* Y3LuAl4 (Im-3m): PET-OMat-S (machine-learned potential) formation energy -0.41 eV/atom
* Rb2NaInCl6 (No. 225): DFT-HSE06 volume per atom 29.1 A^3/atom
* HfMnIrRh (No. 216): DFT (LDA) formation energy -0.47 eV/atom
* Sr2AuO2I (No. 166): DFT-r2SCAN volume per atom 24.9 A^3/atom
* BaAs2 (No. 11): DFT-PBEsol volume per atom 27.7 A^3/atom [observed: BaAs2 (Pc): volume 28.99 Å³/atom (diffraction)]
* Mg3RhGa2 (No. 71): optB86b-vdW DOS near EF (about ±0.2 eV) 0.457 states/eV per atom
* SnGe5S2Te4 (No. 8): DFT-PBEsol lowest q = 0 optical phonon frequency ν_opt (minus sign if imaginary) 40.25 1/cm
* TiNiGe half-Heusler: DFT-r2SCAN volume per atom 14.8 A^3/atom
* BaRhSi2 (R-3m): SCAN (remark: doubtful: it includes the strain energy of another functional's geometry) formation energy -0.68 eV/atom
* MgIrAgIn (F-43m): DFT-PBEsol elastic constant C44 77.38 GPa, intraband plasma frequency ωp (isotropic average) 6.682 eV, orientationally averaged ρλ figure of merit 9.772 10⁻¹⁶ Ω m², Poisson's ratio νH in the Hill approximation 0.387
* NbMo5PtIr (No. 25): DFT-HSE06 DOS near EF (about ±0.2 eV) 0.815 states/eV per atom
* SrMgLa2 (No. 25), using the CaMgLa2 cell parameters: HSEsol (remark: doubtful: it relaxed to a cell whose proportions differ from the given one's by over 8%) DOS near EF (about ±0.2 eV) 0.869 states/eV per atom, ⟨vF⟩ 3.040 10⁵ m/s
* CsNaMg2P2 (No. 99): M05-2X theoretical direct band gap 3.532 eV
* Cs3RbAu2P2 (No. 6): PBEsol+U effective mass of electrons 0.38 m_0
* Sr2Mg2HfScPt4 (No. 21): DFT-PBEsol DOS near EF (about ±0.2 eV) 0.469 states/eV per atom
* Be2ZnCdS4 (Pm): DFT (LDA) (remark: doubtful) mh* (harmonic average over directions) 0.830 m_0
* GaAl3Sb3As (No. 25), (100)-plane biaxial strain: +0.75%: revTPSS volume per atom 28.0 A^3/atom
* TiW (P4/nmm): DFT-r2SCAN DOS near EF (about ±0.2 eV) 1.332 states/eV per atom, ⟨vF⟩ 3.320 10⁵ m/s, intraband plasma frequency ωp (isotropic average) 5.521 eV, ħω_p,ab 5.984 eV, ωp ∥ c 4.453 eV, orientationally averaged ρλ figure of merit 6.563 10⁻¹⁶ Ω m²
* Ca4Bi6O13 (No. 38), under 10 GPa pressure: DFT-r2SCAN lowest q = 0 optical phonon frequency ν_opt (minus sign if imaginary) 56.90 1/cm
* MnAlSn (No. 107): LDA (VWN) (remark: doubtful: the gap is so narrow that the bands may be inverted) effective mass of electrons 0.92 m_0
* Ir2Si (No. 139), using the Pt2Si cell parameters: DFT (LDA) (remark: without LO-TO splitting) ω_max(Γ) 368 1/cm
* Ti6SnSb2 (No. 189): BLYP theoretical VBM–CBM gap 0.00 eV
* Ti6PtIn (No. 200): DFT-PBEsol formation energy -0.41 eV/atom
* SbGa2Al2N5 (No. 160): SevenNet-l3i5 (machine-learned potential) formation energy -0.60 eV/atom
* ScPtNiCu (No. 47): DFT-r2SCAN DOS near EF (about ±0.2 eV) 0.235 states/eV per atom, ⟨vF⟩ 3.927 10⁵ m/s, intraband plasma frequency ωp (isotropic average) 3.074 eV, orientationally averaged ρλ figure of merit 29.12 10⁻¹⁶ Ω m²
* Mg2Zr3O8 (No. 12): DFT-PBEsol lowest q = 0 optical phonon frequency ν_opt (minus sign if imaginary) 94.98 1/cm, orientationally averaged electronic relative permittivity εr,∞ 4.077, static refractive index n(0) averaged over directions 2.019
* SnC2N2Se2 (P-1): mBJ mh* (harmonic average over directions) 0.738 m_0
* LiCaN (P42/mmc): HLE17 theoretical direct band gap 1.764 eV
* MgScIrRh (No. 216): SevenNet-l3i5 (machine-learned potential) GH 39.86 GPa, E_VRH 109.1 GPa, elastic constant C11 169.4 GPa, elastic constant C12 123.0 GPa, elastic constant C44 57.30 GPa, Poisson's ratio νH in the Hill approximation 0.369
* TaSi (No. 62), +1% [001] uniaxial strain: DFT-HSE06 theoretical VBM–CBM gap 0.00 eV
* rock-salt NaBr (Fm-3m), at 1.5 GPa: GW (G₀W₀@PBEsol) theoretical direct band gap 6.869 eV [observed: NaBr (Fm-3m) at ambient pressure: band gap 7.7 eV (single crystal)]
* AuAl3As2Se2 (P-4m2): DFT-PBEsol formation energy -0.42 eV/atom